DFT-r2SCAN gives SrMnP [P4/nmm] (at 1.5 GPa) (remark: doubtful) a volume of 21.8 Å³ per atom. DFT-HSE06 predicts that MoSbF6 [R-3] has an onset of strong absorption (10 per μm) of 5.723 eV, a reflectance at 589 nm of 6.862 %, a refractive index at 589 nm of 1.710, an extinction coefficient at 589 nm of 0.000, a refractive index at 193 nm of 1.925 and an extinction coefficient at 193 nm of 0.964. Measurements on VAu4 (Ni4Mo type, I4/m) find a saturation moment per atom of 0.184 μB. DFT-r2SCAN predicts that VAu4 [I4/m] (spins up-up-down) has a net magnetic moment of 0.16 μB per atom. DFT-r2SCAN predicts that ordered cubic perovskite PIN (remark: doubtful) has a hole mass (harmonic mean over directions) of 1.624 m_e. DFT-HSE06 predicts that Si2SO3 [C2] (C2 order with 54% unlike pairs) has a calculated band gap of 6.13 eV. As measured, unstrained Cu2CdGeS4 (orthorhombic wurtzite-like, Pmn21) has a band gap of 2.05 eV (quoted from earlier experiment). DFT-HSE06 predicts that wurtzite-stannite Cu2CdGeS4 [Pmn21] (-0.5% biaxial strain in the (010) plane) has a calculated smallest direct gap of 1.812 eV, an energy relative to the unstrained cell of 0.121 meV/atom and a mean in-plane stress, positive in tension of -0.664 GPa. DFT-PBEsol predicts that Fe2Si [P-3m1] (+1.6% uniaxial strain along [0001]) has a net magnetic moment of 0.67 μB per atom. PET-MAD-S 1.6 (machine-learned potential) predicts that ScCu5 [F-43m] has a lowest optical phonon at the zone centre (negative if imaginary) of 102.5 cm⁻¹. PET-MAD-S 1.6 (machine-learned potential) predicts that Sr2IrPtGa4 [Amm2] (+0.75% biaxial strain in the (001) plane) has an energy relative to the unstrained cell of 1.120 meV/atom and a mean in-plane stress, positive in tension of 1.104 GPa. DFT-r2SCAN gives Nb3InN [Cmcm] a volume of 16.0 Å³ per atom. HSE12 predicts that Ta6CrMo5 [Immm] (+3% biaxial strain in the (010) plane) has a density of states within about 0.4 eV of the Fermi level of 0.643 states/eV per atom. DFT-HSE06 predicts that BaYCu2Pb2 [P-3m1] has a density of states within about 0.2 eV of the Fermi level of 0.346 states/eV per atom. optB88-vdW gives CSe2 (carbon diselenide) [P4_2/mnm] (at 4 GPa) an elastic constant C11 of 28.99 GPa, an elastic constant C12 of 30.48 GPa, an elastic constant C13 of 22.24 GPa, an elastic constant C33 of 37.50 GPa and an elastic constant C44 of 10.19 GPa. DFT-r2SCAN predicts that MgBi4O8 [P-1] has a mean electron effective mass of 0.64 electron masses. DFT-r2SCAN gives NbMnAl [P63/mmc] (on the lattice of NbMnGa) a density of states within about 0.2 eV of the Fermi level of 0.558 states/eV per atom, a spin polarisation near the Fermi level of 3.35 % and a largest spin moment on one atom of 3.403 μB. DFT-PBEsol predicts that NiTa2Br12 [P-1] has a mean electron effective mass of 2.11 electron masses.